With HSE06 hybrid DFT, we obtain for PbFCl-type YSF a theoretical energy band gap of 2.16 eV.
With GGA-PBEsol, we obtain for LiF2H in R-3m (+3% biaxial strain in the (11-20) plane) a theoretical energy band gap of 7.83 eV.
With HSE06@PBE, we obtain for Ga6PAs5 in Cm (under biaxial strain of -1% in the (010) plane) a theoretical energy band gap of 1.52 eV.
Calculations on Ga2Te5 in I4/m (+1% axial strain in the [100] direction) with r2SCAN meta-GGA yield a theoretical energy band gap of 1.30 eV. As measured, Ga2Te5 (I4/m) has a smallest direct gap of 1.36 eV (film, optical absorption corrected for scattering).
With SCAN0, we obtain for Ra2SH2 in I4/mmm a theoretical energy band gap of 4.16 eV.
Calculations on YScN2 in C2 with SCAN yield a theoretical energy band gap of 0.48 eV.
With GGA-PBEsol, we obtain for MoSe2 in P-6m2 a theoretical energy band gap of 1.00 eV. In the lab, MoSe2 (2H, P63/mmc) shows a band gap of 1.1 eV (indirect, bulk).
With AM05, we obtain for MgGe2Sn2O5 in Cm a theoretical energy band gap of 1.50 eV.
Calculations on Na2CdPb in Cmcm with r2SCAN meta-GGA yield a theoretical energy band gap of 0.00 eV.
With HSE06 hybrid DFT, we obtain for Ta3Co2Mo4 in P-3m1 a theoretical energy band gap of 0.00 eV.
With LMBJ, we obtain for FeAl2 in Fddd a theoretical energy band gap of 0.17 eV.
Calculations on ScBN2 in Aem2 with rSCAN yield a theoretical energy band gap of 0.00 eV.
Calculations on ordered GaP0.5As0.5 in R-3m with sX-LDA yield a theoretical energy band gap of 0.72 eV. As measured, GaP0.5As0.5 (alloy, F-43m) has a band gap of 2.05 eV.
With r2SCAN-L, we obtain for WOBr2I2 in P-1 (remark: doubtful: the gap is so narrow that the bands may be crossed or inverted) a theoretical energy band gap of 0.04 eV.
With HSE06 hybrid DFT, we obtain for MgNi2Cl6 in C2/m a theoretical energy band gap of 4.26 eV.
With HSE06 hybrid DFT, we obtain for zinc-blende CdTe in F-43m a theoretical energy band gap of 1.29 eV. In experiments on CdTe (F-43m), the band gap is 1.49 eV (zincblende, 298 K, direct).
Calculations on Pd3S in Cmcm (+3% axial strain in the [100] direction) with r2SCAN meta-GGA yield a theoretical energy band gap of 0.00 eV.
Calculations on SrNi2O3 in Cmmm with GGA-PBEsol yield a theoretical energy band gap of 0.00 eV.
Calculations on CaScSeS in R3m with DFT-LDA yield a theoretical energy band gap of 0.00 eV.
Calculations on HfTiSe2Te2 in P-3m1 with HSEsol yield a theoretical energy band gap of 0.00 eV.
With HISS, we obtain for Ru2B3 in P63/mmc a theoretical energy band gap of 0.00 eV.
Calculations on C12H14N4O2 in P21/c (at p = 4.5 GPa) with r2SCANh yield a theoretical energy band gap of 3.91 eV.
Calculations on Sn6H16O4P2 in P-1 with DD-RSH-CAM yield a theoretical energy band gap of 3.80 eV.
Calculations on PbHg2Zn2Se5 in R3m with HSE06 hybrid DFT yield a theoretical energy band gap of 0.67 eV.
With BEEF-vdW, we obtain for Au7Cu2 in C2/m a theoretical energy band gap of 0.00 eV.
With HSE06+D3, we obtain for LiH3N3C3Se3Cl in R3m (at p = 8 GPa) a theoretical energy band gap of 1.42 eV.
Calculations on Bi2WO6 in Aea2 with r2SCAN meta-GGA yield a theoretical energy band gap of 2.52 eV.
Calculations on Sn4GeSi3 in P3m1 (at 2 GPa) with HSE06 hybrid DFT yield a theoretical energy band gap of 0.00 eV.
With optB88-vdW, we obtain for FeCoCl3I in P1 a theoretical energy band gap of 0.00 eV.
Calculations on Ca2MgPd4Al3 in P-4m2 with HSE06 hybrid DFT yield a theoretical energy band gap of 0.00 eV.
With r2SCAN meta-GGA, we obtain for Mg4GaSn5 in P4/mmm (+3% strain along the [110] axis, no transverse cell relaxation) a theoretical energy band gap of 0.00 eV.
With GW (G0W0@r2SCAN), we obtain for 10H-ZnS in P63mc (+1.5% shear strain between [11-20] and [1-100]) (remark: doubtful: the k-mesh, or the interpolation on it, may be too coarse) a theoretical energy band gap of 3.56 eV. Experimentally, unstrained ZnS (β, zincblende, F-43m) has a band gap of 3.84 eV.